{"compound": "Sc3In3TiS8", "space_group": "R-3m", "method": "r2SCAN", "shear modulus [GPa]": 29.3, "tensile modulus [GPa]": 71.8, "Poisson ratio (ν)": 0.23, "calculated density [g cm⁻³]": 3.76, "bulk modulus of elasticity [GPa]": 43.0, "universal elastic anisotropy (A_U)": 0.67}
{"compound": "zircon-type terbium orthovanadate", "observed": "bulk modulus = 122 GPa (zircon, powder, 300 K, high-pressure synchrotron XRD)", "method": "r2SCAN", "shear modulus [GPa]": 52.9, "tensile modulus [GPa]": 141, "Poisson ratio (ν)": 0.33, "calculated density [g cm⁻³]": 5.64, "bulk modulus of elasticity [GPa]": 140, "universal elastic anisotropy (A_U)": 2.8}
{"compound": "HfTi2Fe9", "space_group": "R-3m", "method": "r2SCAN", "shear modulus [GPa]": 93.3, "tensile modulus [GPa]": 234, "Poisson ratio (ν)": 0.25, "calculated density [g cm⁻³]": 8.03, "bulk modulus of elasticity [GPa]": 158, "universal elastic anisotropy (A_U)": 0.13}
{"compound": "SnBiF7", "space_group": "P21/c", "method": "r2SCAN", "shear modulus [GPa]": 26.6, "tensile modulus [GPa]": 66.0, "Poisson ratio (ν)": 0.24, "calculated density [g cm⁻³]": 5.48, "bulk modulus of elasticity [GPa]": 40.3, "universal elastic anisotropy (A_U)": 2.6}
{"compound": "Heusler SnNbCo2", "observed": "density = 9.43 g/cm³ (AlCu2Mn type, X-ray density)", "method": "r2SCAN", "shear modulus [GPa]": 85.3, "tensile modulus [GPa]": 222, "Poisson ratio (ν)": 0.30, "calculated density [g cm⁻³]": 9.36, "bulk modulus of elasticity [GPa]": 188, "universal elastic anisotropy (A_U)": 0.45}
{"compound": "In4Mg2Sr", "space_group": "I4/mmm", "method": "r2SCAN", "shear modulus [GPa]": 11.2, "tensile modulus [GPa]": 30.7, "Poisson ratio (ν)": 0.38, "calculated density [g cm⁻³]": 5.44, "bulk modulus of elasticity [GPa]": 41.5, "universal elastic anisotropy (A_U)": 3.2}
{"compound": "VCuS2", "space_group": "P63/mmc", "method": "r2SCAN", "shear modulus [GPa]": 39.8, "tensile modulus [GPa]": 102, "Poisson ratio (ν)": 0.28, "calculated density [g cm⁻³]": 4.52, "bulk modulus of elasticity [GPa]": 61.2, "universal elastic anisotropy (A_U)": 5.0}
{"compound": "AuCuZr4", "space_group": "P4/mmm", "method": "r2SCAN", "shear modulus [GPa]": 46.9, "tensile modulus [GPa]": 124, "Poisson ratio (ν)": 0.33, "calculated density [g cm⁻³]": 8.55, "bulk modulus of elasticity [GPa]": 120, "universal elastic anisotropy (A_U)": 0.82}
{"compound": "HgGeSe", "space_group": "P3m1", "method": "r²SCAN+rVV10", "shear modulus [GPa]": 6.5, "tensile modulus [GPa]": 17.8, "Poisson ratio (ν)": 0.37, "calculated density [g cm⁻³]": 7.14, "bulk modulus of elasticity [GPa]": 20.2, "universal elastic anisotropy (A_U)": 12}
{"compound": "In3RuSc", "space_group": "Pm-3m", "method": "r2SCAN", "shear modulus [GPa]": 44.1, "tensile modulus [GPa]": 116, "Poisson ratio (ν)": 0.32, "calculated density [g cm⁻³]": 8.19, "bulk modulus of elasticity [GPa]": 106, "universal elastic anisotropy (A_U)": 2.7}
{"compound": "Ni2FeNb", "space_group": "I4/mmm", "method": "r2SCAN", "shear modulus [GPa]": 88.3, "tensile modulus [GPa]": 231, "Poisson ratio (ν)": 0.31, "calculated density [g cm⁻³]": 8.88, "bulk modulus of elasticity [GPa]": 200, "universal elastic anisotropy (A_U)": 1.2}
{"compound": "Ga3Zn5Sr2", "space_group": "P-4m2", "method": "r2SCAN", "shear modulus [GPa]": 28.8, "tensile modulus [GPa]": 74.2, "Poisson ratio (ν)": 0.29, "calculated density [g cm⁻³]": 5.86, "bulk modulus of elasticity [GPa]": 58.0, "universal elastic anisotropy (A_U)": 0.52}
{"compound": "RuS3O9", "space_group": "Cc", "method": "r2SCAN", "shear modulus [GPa]": 20.0, "tensile modulus [GPa]": 49.0, "Poisson ratio (ν)": 0.23, "calculated density [g cm⁻³]": 3.20, "bulk modulus of elasticity [GPa]": 29.4, "universal elastic anisotropy (A_U)": 0.71}
{"compound": "Ti8Sr7BaO24", "space_group": "Pm-3m", "method": "r2SCAN", "shear modulus [GPa]": 120, "tensile modulus [GPa]": 298, "Poisson ratio (ν)": 0.24, "calculated density [g cm⁻³]": 5.24, "bulk modulus of elasticity [GPa]": 188, "universal elastic anisotropy (A_U)": 0.00}
{"compound": "RhFeSrGe2", "space_group": "I-4m2", "method": "r2SCAN", "shear modulus [GPa]": 49.2, "tensile modulus [GPa]": 122, "Poisson ratio (ν)": 0.24, "calculated density [g cm⁻³]": 6.91, "bulk modulus of elasticity [GPa]": 76.8, "universal elastic anisotropy (A_U)": 0.41}
{"compound": "Ba2Fe6O11", "space_group": "Pnnm", "method": "r²SCAN+U", "shear modulus [GPa]": 39.4, "tensile modulus [GPa]": 104, "Poisson ratio (ν)": 0.32, "calculated density [g cm⁻³]": 4.88, "bulk modulus of elasticity [GPa]": 97.7, "universal elastic anisotropy (A_U)": 0.48}
{"compound": "Ga3RhY3Si2", "space_group": "P-62m", "method": "r2SCAN", "shear modulus [GPa]": 69.7, "tensile modulus [GPa]": 170, "Poisson ratio (ν)": 0.22, "calculated density [g cm⁻³]": 6.14, "bulk modulus of elasticity [GPa]": 101, "universal elastic anisotropy (A_U)": 0.33}
{"compound": "BaZnGa3", "space_group": "I4mm", "method": "r2SCAN", "shear modulus [GPa]": 32.0, "tensile modulus [GPa]": 79.9, "Poisson ratio (ν)": 0.25, "calculated density [g cm⁻³]": 6.19, "bulk modulus of elasticity [GPa]": 53.0, "universal elastic anisotropy (A_U)": 0.36}
{"compound": "niobium oxide trifluoride (NbOF3)", "space_group": "Aem2", "method": "r²SCAN+rVV10", "shear modulus [GPa]": 42.4, "tensile modulus [GPa]": 101, "Poisson ratio (ν)": 0.19, "calculated density [g cm⁻³]": 4.32, "bulk modulus of elasticity [GPa]": 37.3, "universal elastic anisotropy (A_U)": 3.2}
{"compound": "NbKS2", "space_group": "P63/mmc", "method": "r2SCAN", "shear modulus [GPa]": 49.5, "tensile modulus [GPa]": 122, "Poisson ratio (ν)": 0.24, "calculated density [g cm⁻³]": 4.04, "bulk modulus of elasticity [GPa]": 77.5, "universal elastic anisotropy (A_U)": 0.11}
{"compound": "Cu8Ni", "space_group": "I4/mmm", "method": "r2SCAN", "shear modulus [GPa]": 62.8, "tensile modulus [GPa]": 168, "Poisson ratio (ν)": 0.34, "calculated density [g cm⁻³]": 9.26, "bulk modulus of elasticity [GPa]": 171, "universal elastic anisotropy (A_U)": 1.8}
{"compound": "Cr2MgTe4", "space_group": "Fd-3m", "method": "r²SCAN+rVV10", "shear modulus [GPa]": 22.0, "tensile modulus [GPa]": 58.1, "Poisson ratio (ν)": 0.32, "calculated density [g cm⁻³]": 5.48, "bulk modulus of elasticity [GPa]": 54.7, "universal elastic anisotropy (A_U)": 0.58}
{"compound": "GaMnMg2N4", "space_group": "Pmn21", "method": "r2SCAN", "shear modulus [GPa]": 69.1, "tensile modulus [GPa]": 181, "Poisson ratio (ν)": 0.31, "calculated density [g cm⁻³]": 4.08, "bulk modulus of elasticity [GPa]": 155, "universal elastic anisotropy (A_U)": 0.23}
{"compound": "La3C3Cl2", "space_group": "P21/c", "method": "r2SCAN", "shear modulus [GPa]": 24.5, "tensile modulus [GPa]": 63.8, "Poisson ratio (ν)": 0.30, "calculated density [g cm⁻³]": 5.10, "bulk modulus of elasticity [GPa]": 52.1, "universal elastic anisotropy (A_U)": 0.77}